cubic Tl2ZnVF6 (thallium zinc vanadium fluoride) (space group Fm-3m); HSE06; calculated min. direct gap: 2.47 eV; calculated energy gap including spin-orbit interaction: 2.30 eV
rhombohedral ZnNiO2 (zinc nickel oxide) (space group R-3m); GW (G0W0@r²SCAN); calculated min. direct gap: 2.95 eV; calculated energy gap including spin-orbit interaction: 2.95 eV; Z(VBM): 0.73; quasiparticle renormalization factor Z at the CBM: 0.81
tetragonal CaAg5F8 (calcium silver fluoride) (space group I-4); HSE06; calculated min. direct gap: 1.75 eV
monoclinic KHgCoCl6 (potassium mercury cobalt chloride) (space group C2); HSE06; calculated min. direct gap: 2.38 eV; calculated energy gap including spin-orbit interaction: 2.31 eV
K2CaZnAs2 (space group Ibam); HSE06; calculated min. direct gap: 1.88 eV; calculated energy gap including spin-orbit interaction: 1.57 eV
monoclinic Li2Sc2USe6 (lithium scandium uranium selenide) (space group C2/m); HSE06; calculated min. direct gap: 2.20 eV
Na2Tl3PuO6 (space group C2/m); r²SCAN+U; calculated min. direct gap: 1.35 eV; calculated energy gap including spin-orbit interaction: 1.16 eV
orthorhombic rubidium iodate (RbIO3) (space group Pmn21); r2SCAN; calculated min. direct gap: 3.11 eV; calculated energy gap including spin-orbit interaction: 3.02 eV; vs measured: RbIO3 (R3m): optical gap 4.0 eV (at an unstated temperature)
monoclinic NaPb2LaSe4 (sodium lead lanthanum selenide) (space group P2/m); HSE06; calculated min. direct gap: 1.91 eV; calculated energy gap including spin-orbit interaction: 1.46 eV; calculated lowest direct energy gap with spin–orbit effects: 1.46 eV
orthorhombic BaNp2F11 (barium neptunium fluoride) (space group Ibam); HSE06; calculated min. direct gap: 0.21 eV
pentahydroborite (CaB2O(OH)6·2H2O); GW (G0W0@r²SCAN); calculated min. direct gap: 9.06 eV; Z(VBM): 0.82; quasiparticle renormalization factor Z at the CBM: 0.88
rhombohedral AcHICl (space group R3m); HSE06; calculated min. direct gap: 4.94 eV; calculated energy gap including spin-orbit interaction: 4.56 eV; calculated lowest direct energy gap with spin–orbit effects: 4.63 eV
monoclinic KPu(PO4)2 (space group C2/m); HSE06; calculated min. direct gap: 2.19 eV
perovskite KZnF3 (space group Pm-3m); GW (G0W0@r²SCAN); calculated min. direct gap: 10.24 eV; Z(VBM): 0.81; quasiparticle renormalization factor Z at the CBM: 0.88; calculated energy gap including spin-orbit interaction: 8.35 eV; calculated lowest direct energy gap with spin–orbit effects: 10.21 eV
rhombohedral HoBe3As3 (holmium beryllium arsenide) (space group R-3); HSE06 (remark: 4f levels left out); calculated min. direct gap: 1.51 eV
palmierite-type Ba3Nb2O8; GW (G0W0@r²SCAN); calculated min. direct gap: 6.80 eV; Z(VBM): 0.76; quasiparticle renormalization factor Z at the CBM: 0.85; calculated energy gap including spin-orbit interaction: 6.71 eV; calculated lowest direct energy gap with spin–orbit effects: 6.80 eV
monoclinic ZnC4O4·2H2O (space group C2/c); HSE06; calculated min. direct gap: 5.53 eV; calculated energy gap including spin-orbit interaction: 5.47 eV
triclinic C8H12FNO4S (space group P-1); HSE06; calculated min. direct gap: 4.71 eV; calculated energy gap including spin-orbit interaction: 4.60 eV
monoclinic SrN2Br2 (space group C2/m); HSE06; calculated min. direct gap: 6.41 eV; calculated energy gap including spin-orbit interaction: 6.26 eV
monoclinic Li3NpBr8 (lithium neptunium bromide) (space group C2/m); HSE06; calculated min. direct gap: 0.97 eV
orthorhombic Cs5AsS4Cl2 (space group Amm2); HSE06; calculated min. direct gap: 3.41 eV; calculated energy gap including spin-orbit interaction: 3.41 eV
monoclinic Cs2RbKV2O7 (space group C2/m); HSE06; calculated min. direct gap: 5.26 eV; calculated energy gap including spin-orbit interaction: 5.14 eV
monoclinic C10H8Cl2N2S2Sn (space group C2/c); HSE06; calculated min. direct gap: 3.47 eV; calculated energy gap including spin-orbit interaction: 3.46 eV; calculated lowest direct energy gap with spin–orbit effects: 3.47 eV
trigonal Cd2CoBr6 (cadmium cobalt bromide) (space group P-31m); HSE06; calculated min. direct gap: 3.60 eV